{"compound": "triclinic BrCl2I", "space_group": "P-1", "method": "rev-vdW-DF2", "total magnetic moment per atom [μB per atom]": 0.00}
{"compound": "rhombohedral P2Se6Zn2", "space_group": "R-3", "method": "derived from a calculation of effective masses (r²SCAN on HSE06+D3's structure, without spin-orbit coupling)", "r2SCAN-calculated average conduction-band effective mass parallel to the layers [m_0]": 0.16}
{"compound": "ThSnSe", "space_group": "P4/nmm", "method": "PBEsol", "phonon-limited electrical resistivity at 300 K in the lowest-resistivity direction [uOhm cm]": 8.21, "ratio of the resistivity along the least conductive direction to that along the most conductive": 14.52, "ρph(77 K) from Ziman's resistivity formula [uOhm cm]": 2.10, "phonon-limited temperature coefficient of resistivity α (300 K) [% per K]": 0.35, "Drude scattering time τ at 300 K [fs]": 20.9, "unscreened plasma energy ħω_p calculated with the PBEsol functional [eV]": 4.44}
{"compound": "tetragonal calcium zinc fluoride (CaZnF4)", "space_group": "I4_1/a", "method": "DD-r²SCANH with spin-orbit coupling", "calculated energy gap [eV]": 11.06}
{"compound": "monoclinic Br2SeSn2", "space_group": "P2_1/m", "method": "r²SCAN", "electronic contribution to the dielectric constant": 8.00}
{"compound": "orthorhombic strontium copper scandium selenide (SrCuScSe3)", "space_group": "Cmcm", "method": "HSE06", "calculated direct band gap [eV]": 1.82}
{"compound": "hexagonal CCaO3", "space_group": "P6_322", "measured": "CCaO3 (Pnma): highest zone-centre phonon 1575 cm⁻¹ (298 K, Raman spectroscopy)", "method": "r²SCAN", "remark": "without LO-TO splitting", "highest phonon wavenumber at q = 0 (without LO–TO splitting) [cm⁻¹]": 1445}
{"compound": "zinc-blende AgBr", "measured": "AgBr (Fm-3m): volume 24.04 Å³/atom (diffraction)", "method": "r²SCAN", "volume [Å^3/atom]": 30.5}
{"compound": "orthorhombic intermetallic Li2LaMg", "space_group": "Cmcm", "system": "element: La", "method": "PET-OMat, harmonic (on a structure that the potential relaxed and DFT didn't)", "lowest Γ-point optical phonon frequency from a machine-learned potential (negative if imaginary) [cm⁻¹]": 38, "highest Γ-point phonon frequency without LO-TO splitting (machine-learning potential) [cm⁻¹]": 368, "lowest phonon frequency at cell-doubling wavevectors from a machine-learning potential (negative if imaginary) [cm⁻¹]": -45, "most negative phonon frequency (MLIP, 0 if no imaginary modes) [cm⁻¹]": -45, "maximum phonon frequency (machine-learning potential) [cm⁻¹]": 376}
{"compound": "4H-Br2Cd", "measured": "Br2Cd (R-3m): refractive index 1.866 (at 589 nm, least principal value)", "method": "r²SCAN+rVV10 with independent particles and HSE06's gap, at long wavelengths", "Δn(ω→0) in the IPA": 0.029, "static refractive index in the independent-particle approximation": 2.00}
{"compound": "Hf4Sn3B4", "space_group": "R3m", "system": "species: O2", "method": "r²SCAN", "energy released on O2 uptake [eV per molecule]": 10.58, "gravimetric O2 uptake in the first step [%]": 5.7}
{"compound": "orthorhombic Ca2NNbO3", "space_group": "Pca2_1", "method": "r²SCAN+rVV10", "total magnetic moment per atom [μB per atom]": 0.00}
{"compound": "rhombohedral tin iodide (SnI)", "space_group": "R-3m", "method": "HSE06", "calculated energy gap [eV]": 0.05}
{"compound": "tetragonal Ga2GeTe", "space_group": "P-4m2", "method": "r²SCAN", "volume [Å^3/atom]": 26.5}
{"compound": "orthorhombic thallium copper telluride (TlCu3Te3)", "space_group": "Immm", "method": "PBEsol, at 300 K with vibrations", "mean atomic volume at T = 300 K from the PBEsol functional with lattice vibrations [Å^3/atom]": 25.05}
{"compound": "HgInPb", "space_group": "P3m1", "method": "r²SCAN", "calculated energy gap [eV]": 0.00}
{"compound": "monoclinic B3H4N3Si", "space_group": "C2", "method": "r²SCAN+rVV10", "crystallographic density Dx [g/cm3]": 1.48, "ΔE vs. competing phases [meV atom⁻¹]": 12, "atomization energy per atom [eV atom⁻¹]": 5.07}
{"compound": "orthorhombic barium aluminum hydride (BaAlH5)", "space_group": "Pna2_1", "method": "HSE06", "calculated direct band gap [eV]": 3.81}
{"compound": "tetragonal AlAsO4", "space_group": "I-4", "method": "HSE06", "calculated energy gap [eV]": 6.58}
{"compound": "tetragonal zinc platinum sulfide (ZnPtS2)", "space_group": "P4_2/mmc", "method": "r²SCAN", "static dielectric constant": 9.7}
{"compound": "orthorhombic BiCFO3", "space_group": "Amm2", "method": "HSE06", "volume [Å^3/atom]": 14.0}
{"compound": "rhombohedral HN2P", "space_group": "R3", "system": "wavelength: 532", "method": "at 532 nm, r²SCAN carried to HSE06's gap by Miller's rule", "largest effective NLO coefficient among phase-matching directions at 532 nm [pm/V]": 0.00, "phase-matched second-harmonic figure of merit d_eff²/n³ at a fundamental wavelength of 532 nm [pm²/V²]": 0.00, "powder SHG coefficient at 532 nm [pm/V]": 3.16, "co-polarized second-harmonic d coefficient at 532 nm along the optimal direction [pm/V]": 4.67}
{"compound": "hexagonal zirconium zinc antimonide (Zr5ZnSb3)", "space_group": "P6_3/mcm", "method": "PBEsol", "mean linear thermal expansion coefficient at 300 K (full QHA, PBEsol) [10⁻⁶/K]": 9.3, "PBEsol percentage of the other modes' thermal expansion cancelled at 300 K by phonons that stiffen on expansion [%]": 0.0}
{"compound": "ScTiN2", "space_group": "R-3m", "method": "PBEsol", "E_form [eV atom⁻¹]": -2.01}